Compound	Symmetry	Functional	Result	lab value
C14 HfMn$_2$	P6$_3$/mmc, hexagonal	LAK	formation enthalpy -0.13 eV atom⁻¹	formation enthalpy -61 kJ/mol (give or take 0.021, by direct synthesis calorimetry)
willemite (zinc silicate)	-	r²SCAN	cohesive energy E$_{coh}$ 4.95 eV atom⁻¹	-